Simulation summary

Within HSE06@PBE, Cs2PdF6 (Fm-3m) is found to have a computed direct band gap of 4.589 eV.
ScYN2 (C2/m) was studied in DFT-PBEsol, where its ΔEf equals -1.92 eV/atom.
Within DFT (r2SCAN), NaFeHf2O6 (Amm2) (remark: not the ground state; doubtful) is found to have a me* of 5.03 m_e.
Within SevenNet-l3i5 (machine-learned potential), LaAgO2 (P63/mmc) (at 20 GPa) is found to have an average volume per atom of 16.8 Å3/atom.
Within PET-MAD-S 1.6 (machine-learned potential), fluorite-type stannic oxide (Fm-3m) (remark: without LO-TO splitting) is found to have a highest Γ-point phonon frequency of 546 cm⁻¹. When SnO2 (rutile, P42/mnm) is measured, the highest zone-centre phonon is 782 cm⁻¹ (single crystal, B2g).
Within DFT (r2SCAN), Cd3BiPAs2 (P-6m2) is found to have a ρ_calc of 5.669 g/cm^3, a nearest-neighbor distance averaged over all atoms of 2.631 Å, an a of 4.694 Å, a c-axis length of 11.16 Å and an average distance from the Cd site to its first coordination shell of 2.693 Å.
rock-salt ZrC (Fm-3m) was studied in DFT (r2SCAN), where its average volume per atom equals 13.1 Å3/atom. As measured, it has a volume of 12.98 Å³/atom (298 K, diffraction).
Within DFT-PBE, TiCoAgAl (P4mm) (-2.4% biaxial strain in the (001) plane) is found to have an average volume per atom of 14.4 Å3/atom.